First-principles data

Q: What does PBE0 give for Cd substituting for Al (Cd_Al) (6-fold site) in monoclinic Sc3YAl2N6 (space group C2) (1 of 6 replaced)?
A: The calculated energy gap between occupied and unoccupied states is 0.000 eV.

Q: What does PBE+D3(BJ) give for the (110) face of tetragonal Rb2ClI (space group P4/mmm) (14.6 Å thick) (remark: doubtful: it includes the strain energy of another functional's geometry)?
A: The surface energy is 0.23 J/m2.

As measured, MoSSe (P3m1) has an optical gap of 1.78 eV (film, 1 layer, 0 K, photoluminescence of the neutral exciton).
Task: estimate the HSE06@PBE result for a two-dimensional crystal of trigonal MoSSe (space group P-3m1) (2L).
Answer: calculated band-gap energy 1.44 eV

Task: estimate the DFT (PBE) result for a neutral Pb vacancy defect (Vac_Pb) in tetragonal PbSnO2 (space group I-4m2) (32-atom supercell, elemental reference states) (remark: doubtful: it includes the strain energy of another functional's geometry).
Answer: E_form 2.39 eV

In experiments on Na3Sb (P63/mmc), the electron affinity is 2.1 eV.
Q: What does hybrid DFT (HSE06) give for the (0001) face of Na3As-type Na3Sb (14.2 Å thick)?
A: The electron affinity χ is 2.04 eV.

Task: estimate the PET-MAD-S 1.6 (machine-learned potential) result for monoclinic HfZrSi2 (space group P2_1/m).
Answer: heat of formation -0.92 eV per atom

Task: estimate the SevenNet-l3i5+D3(BJ) (machine-learned potential) result for neutral antisite In on the Ga sublattice (In_Ga) in trigonal In3GaTe2Se2 (space group P3m1) (32-atom supercell, elemental reference states).
Answer: E_form -0.01 eV

Q: What does rev-vdW-DF2 give for a neutral N vacancy defect (Vac_N) (site 3 of 3) in hexagonal W4MoN5 (space group P-6m2) (40-atom host supercell)?
A: The D(E) averaged from about 0.4 eV below to about 0.4 eV above E_F is 0.490 states/eV per atom.

Task: estimate the DFT (PBEsol) result for a neutral Se vacancy defect (Vac_Se) (site 1 of 5) in a sheet of Sn3SSe5 (27-atom host supercell) (remark: doubtful).
Answer: ionization potential 5.50 eV

Q: What does PET-OMat-S (machine-learned potential) give for monoclinic Ni2AlIn5 (space group P2/m)?
A: The heat of formation is 0.09 eV per atom.

Q: What does DFT (r2SCAN) give for neutral antisite Pd on the Y sublattice (Pd_Y) in rhombohedral Y3Pd4 (space group R-3) (28-atom host supercell)?
A: The average nearest-neighbor outward relaxation at the defect site is -0.125 Å and the maximum host-atom displacement is 0.441 Å.

Task: estimate the DFT (PBEsol) result for the (11-20) surface of CaCdZnSb2 (space group P3m1) (4.5 Å film).
Answer: mean nearest-neighbor separation 2.794 Å, geometric slab thickness excluding atomic radii 3.004 Å and shortest interatomic contact 2.659 Å